First-principles data

formula & space group & system & functional & remark & result & experiment \\
\hline
InAuCs$_{2}$Cl$_{6}$ & #123 & - & DFT (PBE) & doubtful: it includes the strain energy of another functional's geometry & formation energy from the elements -1.31 eV per atom & - \\
Sn$_{3}$Se$_{5}$S & - & two-dimensional crystal, biaxially strained in plane by +3% & revPBE & doubtful & VBM depth below vacuum 6.40 eV & - \\
SnCdSi$_{2}$O$_{7}$ & #5 & - & DFT (PBE) & - & calculated minimum direct band gap 2.816 eV & - \\
Hg2SSe & P3m1 & -1% biaxial strain in the (0001) plane & SevenNet-0 (machine-learned potential) & without LO-TO splitting & maximum zone-center phonon frequency (no LO-TO splitting) 226 1/cm & - \\
K2PtC2 & P-3m1 & - & PET-OMAD-S (machine-learned potential) & - & V/N 23.3 Å³ per atom & - \\
VMo$_{2}$SnS$_{8}$ & #187 & - & DFT (LDA) & - & net magnetic moment μ 0.00 μ_B/atom & - \\
HMnO$_{2}$ & #63 & - & PET-OMat-S (machine-learned potential) & - & V/N 9.2 Å³ per atom & HMnO2 (Pnma): volume = 8.72 Å³/atom (diffraction) \\
SnAl & #166 & - & DFT (PBE) & - & formation energy from the elements 0.20 eV per atom & - \\
Ni$_{2}$Co$_{3}$Si$_{10}$ & #12 & [010] axis strained uniaxially by +2% & MACE-MPA-0 (machine-learned potential) & - & total energy per atom referenced to zero strain 3.058 meV per atom; uniaxial stress (tension positive) 3.739 GPa & - \\
ordered Ba$_{0.5}$Ca$_{0.5}$HfO$_{3}$ & #123 & at 9 GPa & DFT (PBEsol) & - & V/N 13.3 Å³ per atom & - \\
Ga2AlP2As & Imm2 & - & PBEsol+D3(BJ) & - & calculated band gap E$_{g}$ 1.38 eV & - \\
Fe4Co3Ni & Cmmm & +1.5% uniaxial strain along [010], other dimensions held & DFT (PBE) & - & average nearest-neighbor distance 2.470 Å; smallest first-neighbour distance of nickel 2.488 Å; maximum first-shell bond length around nickel 2.880 Å & - \\
In$_{2}$AlScO$_{6}$ & #146 & [0001] axis strained uniaxially by -4.5% & DFT (PBEsol) & doubtful & hole eff. mass (directional harmonic avg.) 3.545 m₀ & - \\
Ti$_{2}$BiNaO$_{6}$ & #99 & - & DFT (PBEsol) & - & lowest optical-branch frequency at the BZ center (negative for an imaginary mode) 67.27 1/cm; mean electronic dielectric constant ε$_{∞}$ 5.840; zero-frequency electronic refractive index (directional average) 2.417; optical anisotropy Δn (n$_{e}$ − n$_{o}$) -0.099 & Na0.5Bi0.5TiO3 (alloy, R3c): refractive index = 2.346 (film, at 2066 nm, ellipsometry) \\
PbSrP & #187 & at 2 GPa & DFT (LDA) & - & calculated band gap E$_{g}$ 0.00 eV & - \\
Ge$_{11}$Si & #156 & - & SevenNet-0 (machine-learned potential) & - & formation energy from the elements 0.00 eV per atom & - \\